Simulation summary

DFT (r2SCAN) predicts that PdNiO2 (space group R-3m) (-1% biaxial strain in the (0001) plane) has a volume of 10 Å³ per atom. PBEsol+D3(BJ)-ATM predicts that Al3InPAsSb2 (space group Amm2) has a volume of 26 Å³ per atom. DFT (LDA) gives HfSnO4 (space group Cmmm) (at 5 GPa) a volume of 12 Å³ per atom. DFT (r2SCAN) predicts that Na2PtSe2 (space group Cmc21) (+2.4% uniaxial strain along [010]) has a volume of 23 Å³ per atom. r2SCAN+D3(BJ) gives CsRbLi2TiSe4 (space group P2) a volume of 29 Å³ per atom. SOGGA gives RuB (space group Immm) a volume of 10 Å³ per atom. DFT-PBEsol predicts that Rh2Ni3 (space group Immm) (-1% biaxial strain in the (100) plane) has a volume of 12 Å³ per atom. When TiCo3 (Pm-3m) is measured, the volume is 11.80 Å³/atom (diffraction). MS-B86bl gives gamma′-TiCo3 (remark: doubtful) a volume of 12 Å³ per atom. DFT (LDA) predicts that TaNi (space group P4/mmm) has a volume of 13 Å³ per atom. PET-OMAD-S (machine-learned potential) predicts that BAl2P3 (space group Immm) has a volume of 14 Å³ per atom. PET-OMAD-S (machine-learned potential) gives RuRhPtAl3 (space group Amm2) (-3% biaxial strain in the (001) plane) a volume of 13 Å³ per atom. DFT (r2SCAN) gives NbVO5 (space group Pmn21) (+2.4% biaxial strain in the (001) plane) a volume of 13 Å³ per atom. PET-OMat-S (machine-learned potential) predicts that MgZnCuInS4 (space group I-4) has a volume of 22 Å³ per atom. optB86b-vdW predicts that PtCuAl4 (space group R-3m) has a volume of 17 Å³ per atom. Experiment gives NaH2N (Fddd) a volume of 11.79 Å³/atom (diffraction). DFT-PBEsol predicts that NaH2N (space group P21/m) has a volume of 9 Å³ per atom. Experimentally, CaO (Fm-3m) has a volume of 13.91 Å³/atom (diffraction). SCAN gives CaO (space group Cmcm) a volume of 15 Å³ per atom.